Computed values

## NbVMn2, (110) film, about 10 Å thick
DFT-r2SCAN results
workfunction: 4.6 eV

## Al3Pd2U in P6/mmm, neutral missing Al atom, 36-atom supercell, elemental reference states
DFT-HSE06 results
remark: not the ground state; doubtful: it includes the strain energy of another functional's geometry
defect formation enthalpy ΔH_f: 2.3 eV

## (10-10)-oriented GeSiSn2 surface in P-3m1, film thickness: 11.0 Å, termination: H
DFT-PBEsol results
D(E) averaged from about 0.2 eV below to about 0.2 eV above E_F: 0.047 states/eV per atom
surface formation energy with respect to the bulk and H2 molecules: 0.103 J m⁻²

## Au3Y4Zn in P4/mmm, neutral missing Au atom (8-fold site), supercell size: 32 atoms
DFT-HSE06 results
remark: doubtful
D(E) averaged from about 0.4 eV below to about 0.4 eV above E_F: 0.467 states/eV per atom

## In5S8 in I-4m2, Ge at the In position (4-fold site), 1-in-10 replacement
DFT (LDA) results
D(E) averaged from about 0.4 eV below to about 0.4 eV above E_F: 0.560 states/eV per atom

## (100)-oriented Ge3Si2Sn surface in C2/m, film thickness: 17.2 Å, termination: H
DFT-HSE06 results
calculated E_g: 1.1 eV

## Cd8O2Se5S in P1
SevenNet-l3i5+D3(BJ) (machine-learned potential) results
cell volume per atom: 25 Å^3/atom

## triclinic CuWO4 in P-1
DFT-PBEsol results
remark: not the ground state
D(E) averaged from about 0.4 eV below to about 0.4 eV above E_F: 0.209 states/eV per atom
spin polarisation in the vicinity of the Fermi level: -23.67 %
maximum local spin moment: 0.607 Bohr magnetons
experiment: ordered moment 0.67 μB (for Cu)

## Pd6Sb4Y in P-6m2, neutral Xe at an interstitial site, 33-atom supercell, elemental reference states
r²SCAN+D3(BJ) results
remark: doubtful: it includes the strain energy of another functional's geometry
defect formation enthalpy ΔH_f: 5.3 eV

## NiP2Si in P-4m2, neutral Si antisite on the P site, supercell size: 32 atoms
DFT-r2SCAN results
avg. 1NN radial relaxation around the defect (+ outward, − inward): 0.071 Å
maximum host-atom displacement: 0.192 Å

## CoSc4 in I4/m
DFT-HSE06 results
D(E) averaged from about 0.2 eV below to about 0.2 eV above E_F: 0.669 states/eV per atom

## RhPt3 in R-3m, (10-10) surface, 7.9 Å film
DFT-r2SCAN results
D(E) averaged from about 0.2 eV below to about 0.2 eV above E_F: 1.582 states/eV per atom